| formula | symmetry | case | lab value | method | calculated Eg [eV] |
|---|---|---|---|---|---|
| cubic ordered Mg0.75Zn0.25O | Pm-3m, #221 | - | - | PBE0@PBE | 4.72 |
| Sc2InN3 | - | (001) film, about 10 Å thick ({110} on the underlying cubic axes), with Y for the outermost Sc | - | PBE | 0.52 |
| KSn2AsBr2 | P-6m2 | (11-20) surface, 4.2 Å film | - | HSE06 | 1.80 |
| chalcopyrite CdSiAs2 | I-42d, #122 | - | band gap = 1.6 eV | PBE | 0.65 |
| HfZrS4 | C2/m | sheet, 2 layers | - | PBE0@PBE | 2.64 |
| monoclinic ordered Sn0.5Ge0.5O2 | P2_1/c, #14 | (001) face, 7.4 Å thick layer | - | PBE+D3(BJ) | 0.94 |
| BN | P-6m2 | - | optical gap = 6.04 eV (deep-UV cryogenic micro-photoluminescence of the exciton) | HSE06 | 5.70 |
| Cd3ZnO4 | C2/m | - | Cd3ZnO4 (alloy, Fm-3m): optical gap = 2.8 eV | PBE0 | 1.68 |
| CrO2 | - | (001) surface slab, ~7 Å thick, outermost O replaced by Se | - | r2SCAN | 0.00 |
| HfVO4 | I41md | (110) surface, 4.7 Å film | - | r2SCAN | 0.30 |
| TiC | - | (001) film, about 13 Å thick | - | r2SCAN | 0.00 |
| IrAl | - | (110) film, about 11 Å thick, with W for the outermost Al | - | PBEsol | 0.00 |
| monoclinic Cd2HgTe3 | Pm, #6 | - | - | r2SCAN | 0.50 |
| SnPb2SiCGe3 | Amm2 | - | - | PBEsol | 0.00 |
| 4H-SnS2 | - | two-dimensional structure, layer count 1 | bulk SnS2 (4-layer polytype, P63mc): band gap = 2.22 eV (optical absorption) | HSE06@PBE | 2.38 |
| tetragonal ordered Ba0.5Sr0.5Hf0.25Zr0.75O3 | P4mm, #99 | - | - | HSE06@PBE | 5.19 |